DFT results

Formula & Space group & Case & Method & Remark & Volume [Å^3/atom] & expt. \\
\hline
CaAgO2 & P4/mmm & - & OFR2 & - & 13.2 & - \\
delta-TiCu & P4/mmm & - & r²SCAN & - & 14.0 & volume = 14.08 Å³/atom (diffraction) \\
La$_5$TiIn$_2$N$_2$ & I4/mmm, tetragonal & - & HSE & - & 24.8 & - \\
MgBe3Se3Te & Pmm2 & - & rMS-RPBEl & - & 21.1 & - \\
TiSnTe4 & P2221 & - & PET-MAD-S 1.6 (machine-learned potential) & - & 31.1 & - \\
Ga$_5$NP$_4$ & R3m, rhombohedral & - & GFN1-xTB (tight binding) & - & 20.7 & - \\
ZrO$_2$ & P4$_2$/nmc, tetragonal & - & r²SCAN & - & 11.3 & volume = 11.16 Å³/atom (diffraction) \\
CdZnAl$_3$InO$_8$ & Cm, monoclinic & - & r²SCAN & - & 10.9 & - \\
Ta$_3$VRh$_4$ & I4/mmm, tetragonal & - & GGA-PBEsol & - & 14.9 & - \\
KAlS$_2$ & P-4m2, tetragonal & - & r²SCAN+D3(BJ) & - & 25.6 & - \\
TiIrCoAl & F-43m, cubic & at 4 GPa & SevenNet-l3i5 (machine-learned potential) & - & 13.4 & - \\
V$_5$Pd & Cmmm, orthorhombic & - & MEAM (force field) & doubtful: it relaxed to a cell whose proportions differ from the given one's by over 8% & 14.1 & - \\
Sc$_2$SbSe & P4/mmm, tetragonal & - & r²SCAN & - & 23.2 & - \\
HfTiMoCo & P4mm, tetragonal & - & LDA & - & 14.8 & - \\
FeAuF$_6$ & R-3, rhombohedral & (10-10) plane strained biaxially by -1.6% & r²SCAN+rVV10 & - & 12.7 & - \\
MgCdZnSe3 & Imm2 & - & PET-OMAD-S (machine-learned potential) & - & 25.5 & - \\
Pb$_2$SeTe & R3m, rhombohedral & - & r²SCAN & - & 41.9 & - \\
In$_2$Se & R-3m, rhombohedral & - & GGA-PBEsol & - & 26.3 & - \\
LiIrBi$_2$O$_6$ & R3, rhombohedral & (11-20) plane strained biaxially by -3.6% & PET-OMat-S (machine-learned potential) & - & 12.6 & - \\
chalcopyrite ZnSiN$_2$ & - & at 4.5 GPa & GGA-PBEsol & - & 10.0 & - \\
YGe3 & Cmcm & - & HISS & - & 20.4 & - \\
Al$_8$P$_4$As$_3$Sb & P3m1, trigonal & - & r²SCAN+SOC & - & 22.4 & - \\
Rb2Ga2SiGe & Amm2 & - & PET-MAD-S 1.6 (machine-learned potential) & - & 29.3 & - \\
MgPtPd$_2$ & P4/mmm, tetragonal & - & LDA & - & 14.5 & - \\
HgS & P42/mnm & - & GGA-PBEsol & - & 26.7 & HgS (F-43m): volume = 25.05 Å³/atom (diffraction) \\
NiAuIn & Imma & +2% uniaxial strain along [010] & HISS+SOC & - & 18.2 & - \\
Ga$_2$SeS & P3m1, trigonal & +0.5% strain applied along the [1-100] axis & HSE06+D3(BJ) & - & 22.2 & - \\
La$_2$PdCuGe$_2$ & P-6m2, hexagonal & +2.4% strain applied along the [1-100] axis & HISS & - & 22.9 & - \\
AuIrS$_2$ & R-3m, rhombohedral & +1% strain applied along the [0001] axis & GGA-PBEsol & - & 18.9 & - \\
L12 TiAl$_3$ & - & (001) plane strained biaxially by +0.5% & mBEEF & - & 15.5 & - \\
white P & P-1 & at 1.5 GPa & PET-MAD-S 1.6+D3(BJ) (machine-learned potential) & - & 23.1 & P (P-1) at ambient pressure: volume = 26.47 Å³/atom (158 K, diffraction) \\
Ti2Pt2S7Te & Cm & - & r²SCAN+D3(BJ) & - & 19.9 & - \\